First-principles data

Formula & Symmetry & System & Theory & Remark & Calculated energy band gap [eV] & expt. \\
\hline
TaV2W2Mo & Amm2 & on the lattice of TaNb2W2Mo & DFT (LDA) & - & 0.00 & - \\
ordered Mg$_{0.2}$Zn$_{0.8}$Te & I$\bar{4}$m2, no. 119 & - & DFT-HSE06 & - & 2.29 & - \\
tungsten trioxide & P$\bar{4}$2$_{1}$m, no. 113 & under biaxial strain of -2.25% in the (100) plane, other dimensions fixed & DFT-HSE06 & - & 2.51 & unstrained WO3 (P21/c): band gap = 2.6 eV \\
MnNiO$_{2}$ & Cmmm, no. 65 & at 12 GPa & DFT (LDA) & - & 0.00 & - \\
gold & - & under biaxial strain of +3% in the (111) plane, other dimensions fixed & DFT (LDA) & - & 0.00 & unstrained Au (Fm-3m): band gap = 0 eV (a metal, no gap) \\
MgVI4 & R-3m & +3.6% uniaxial strain along [11-20] & PBEsol+DMFT & - & 2.35 & - \\
LaYCu$_{4}$ & F$\bar{4}$3m, no. 216 & lattice parameters set to LaYRu$_{4}$ values & DFT-HSE06 & - & 0.00 & - \\
KAgZnS$_{2}$ & P2/c, no. 13 & - & DFT-HSE06 & - & 2.69 & - \\
Ca$_{3}$Zn$_{2}$P$_{4}$ & C2/m, no. 12 & - & rVV10 & - & 0.00 & - \\
zinc germanium arsenide & R3m, no. 160 & - & DFT (LDA) & - & 0.00 & ZnGeAs2 (chalcopyrite, I-42d): band gap = 1.15 eV (at Γ) \\
barium peroxide & C2/m, no. 12 & - & DFT-HSE06 & - & 3.85 & - \\
PtIr2Cu & P4/mmm & - & r²SCAN+rVV10 & - & 0.00 & - \\
TaW$_{2}$CN$_{2}$ & Cm, no. 8 & - & DFT-PBEsol & - & 0.00 & - \\
WMoIrRu & Pmmm, no. 47 & - & DFT-PBEsol & - & 0.00 & - \\
PbLaO2Br & I4mm & - & HSE12s & - & 3.99 & - \\
NaInS$_{2}$ & R3m, no. 160 & - & M06-SX & - & 3.02 & NaInS2 (R-3m): band gap = 2.3 eV \\
SrCa$_{2}$Ga$_{4}$ & Immm, no. 71 & +2.4% (001) biaxial strain & DFT-HSE06 & - & 0.00 & - \\
CuHg$_{2}$AlS$_{4}$ & I$\bar{4}$2m, no. 121 & - & PBEsol+D3(BJ) & - & 0.60 & - \\
ordered ZrTe$_{0.25}$Se$_{1.75}$ & P3m1, no. 156 & - & DFT (LDA) & - & 0.00 & - \\
Al2BAs3 & Imm2 & +1% biaxial strain in the (100) plane & PBEsol+D3 & - & 0.56 & - \\
TiTaMnNi & F$\bar{4}$3m, no. 216 & +1% (001) biaxial strain & GW (G0W0@PBE) & - & 0.00 & - \\
Hf$_{3}$CB$_{2}$ & I4/mmm, no. 139 & - & DFT-HSE06 & - & 0.00 & - \\
KNaMgTe$_{2}$ & I$\bar{4}$m2, no. 119 & - & DFT-HSE06 & - & 2.47 & - \\
ordered ZnS$_{0.5}$Te$_{0.5}$ & R3m, no. 160 & - & DFT-HSE06 & - & 1.29 & ZnS0.5Te0.5 (alloy): band gap = 2.36 eV \\
CsI$_{2}$ & C2/m, no. 12 & -2% (100) biaxial strain & DFT-HSE06 & - & 2.27 & - \\
ScCuCoGa & F$\bar{4}$3m, no. 216 & - & DFT-HSE06 & - & 0.00 & - \\
CsRbSr2As2 & P4mm & - & LAK & - & 1.37 & - \\
Cs$_{2}$RbRhF$_{6}$ & R$\bar{3}$, no. 148 & shear strain of +2.25% between the [11$\bar{2}$0] and [0001] directions & DFT-r2SCAN & doubtful: this method may have relaxed the cell to another structure than the given one & 2.76 & - \\
bismuth oxide & R$\bar{3}$c, no. 167 & - & DFT-HSE06 & - & 3.13 & Bi2O3 (β): band gap = 2.75 eV (powder, particles about 150 nm) \\
CsNaCdO2 & C2/m & - & DFT-HSE06 & - & 2.50 & - \\
Pb$_{2}$Si$_{5}$C & Cmm2, no. 35 & - & DFT-HSE06 & - & 0.00 & - \\
Mg$_{2}$La$_{2}$Pd & I4/mmm, no. 139 & - & HISS & - & 0.00 & - \\